Simulation summary

Compound	Space group	System	Method	Remark	Result	observed
ordered LiSn<sub>0.5</sub>Ge<sub>0.5</sub>Se<sub>0.5</sub>S<sub>1.5</sub>	Cm	-	DFT-PBEsol	-	direction-averaged optical dielectric constant 8.497; orientationally averaged refractive index in the long-wavelength limit 2.915	-
LaGa6Pd	P4/mmm	-	BEEF-vdW	-	average volume per atom 19.9 A^3/atom	-
InS	Pnnm	-1% biaxial strain in the (100) plane	hybrid DFT (HSE06)	-	calculated minimum vertical band gap 2.651 eV	unstrained InS (orthorhombic, Pnnm): smallest direct gap 2.58 eV (single crystal, 10 K, optical absorption)
Sc<sub>3</sub>Al	I4/mmm	-	hybrid DFT (HSE06)	-	average volume per atom 22.1 A^3/atom	-
ordered Ca<sub>2</sub>Mg<sub>0.5</sub>Zn<sub>0.5</sub>O<sub>3</sub>	C2/m	-	DFT (r2SCAN)	-	direction-averaged optical dielectric constant 3.692; orientationally averaged refractive index in the long-wavelength limit 1.921	-
SrPdAu<sub>4</sub>	P-6m2	-	DFT-PBEsol	without LO-TO splitting	ω<sub>max</sub>(Γ) 197 cm⁻¹	-
MgGe<sub>2</sub>O<sub>5</sub>	Cmcm	-	HISS	-	calculated energy band gap 5.42 eV	-
ordered Hf<sub>0.5</sub>Ti<sub>1.5</sub>CN	Pmmm	-	MS1	-	calculated energy band gap 0.00 eV	-
CaGa<sub>2</sub>S<sub>2</sub>Te<sub>2</sub>	C2	-	PET-OMAD-S+D3(BJ) (machine-learned potential)	-	bulk elastic modulus 31 GPa	-
ZrMo<sub>2</sub>SiC<sub>4</sub>	P3m1	+0.5% biaxial strain in the (10-10) plane	DFT-PBEsol	without LO-TO splitting	ω<sub>max</sub>(Γ) 745 cm⁻¹	-
NaBeSb	P-6m2	-	PET-OMAD-S (machine-learned potential)	-	polycrystalline shear modulus in the Voigt-Reuss-Hill approximation 22.41 GPa; polycrystalline Young's modulus (Hill) 55.24 GPa; C<sub>11</sub> 122.9 GPa; C<sub>12</sub> 29.24 GPa; C<sub>13</sub> 4.46 GPa; C<sub>33</sub> 40.85 GPa	-
ZrV<sub>3</sub>Ru<sub>4</sub>	P4/mmm	-	hybrid DFT (HSE06)	-	electronic density of states near the Fermi level (within about 0.2 eV) 0.301 states/eV per atom; DOS spin polarization near E<sub>F</sub> 53.35 %; highest spin magnetic moment among all atomic sites 2.099 μ_B	-
Li2TaNbO6	Amm2	-	HSE06+BSE	-	lowest direct exciton binding energy 1.613 eV; energy of the first bright exciton 3.819 eV; n<sub>BSE</sub>(589 nm) 1.956	-
Hf<sub>2</sub>TiVN	P4/mmm	-	MS-PBEl	-	electronic density of states near the Fermi level (within about 0.2 eV) 0.796 states/eV per atom	-
Sn<sub>3</sub>PbTe<sub>4</sub>	Pm-3m	-	DFT (r2SCAN)	-	ΔE<sub>f</sub> -0.32 eV per atom	-
ordered CdBe<sub>2</sub>S<sub>2.5</sub>Se<sub>0.5</sub>	R3m	-	PET-OMAD-S (machine-learned potential)	-	polycrystalline shear modulus in the Voigt-Reuss-Hill approximation 35.88 GPa; polycrystalline Young's modulus (Hill) 92.66 GPa; C<sub>11</sub> 114.3 GPa; C<sub>12</sub> 45.78 GPa; C<sub>13</sub> 45.14 GPa; C<sub>33</sub> 177.6 GPa	-
Tl<sub>2</sub>ZrCl<sub>4</sub>IBr	Cm	+4.5% biaxial strain in the (001) plane, other dimensions held	DD-r²SCANH	-	calculated minimum vertical band gap 4.855 eV	-
ordered Ga<sub>0.5</sub>Al<sub>0.5</sub>Sb	P3m1	+2% uniaxial strain along [0001]	PET-OMAD-S+D3(BJ) (machine-learned potential)	-	average volume per atom 28.1 A^3/atom	-
BaAlAs2O8	P-3m1	-	DFT (LDA)	-	ΔE<sub>f</sub> -2.16 eV per atom	-
NbSn<sub>3</sub>S<sub>8</sub>	P-3m1	-	HSE06+D3(BJ)	doubtful: the cell and its end members may not have kept one structure	energy relative to the composition-weighted average of SnS<sub>2</sub> and NbS<sub>2</sub> in their P-3m1 forms 88.95 meV atom⁻¹	-
HfSSe	P3m1	-4.5% biaxial strain in the (0001) plane	r²SCAN+D3(BJ)	-	lattice parameter a 3.516 Å; c lattice constant 6.146 Å; D<sub>calc</sub> 7.309 g cm⁻³; avg. NN distance r<sub>NN</sub> 2.542 Å; shortest Se nearest-neighbour distance 2.627 Å; maximum distance from Se to its first-shell neighbors 2.627 Å	-
CuGa<sub>3</sub>As<sub>2</sub>Se<sub>2</sub>	P-4m2	-	hybrid DFT (HSE06)	-	lattice parameter a 3.990 Å; c lattice constant 11.34 Å; D<sub>calc</sub> 5.339 g cm⁻³; avg. NN distance r<sub>NN</sub> 2.442 Å; shortest Ga nearest-neighbour distance 2.446 Å; maximum distance from Ga to its first-shell neighbors 2.459 Å	-
Cs<sub>2</sub>SnHgBr<sub>6</sub>	R-3	-	hybrid DFT (HSE06)	-	average volume per atom 37.5 A^3/atom	-
Cs<sub>2</sub>MoCl<sub>4</sub>Br<sub>2</sub>	I4/mmm	-	HISS	-	highest spin magnetic moment among all atomic sites 1.554 μ_B	-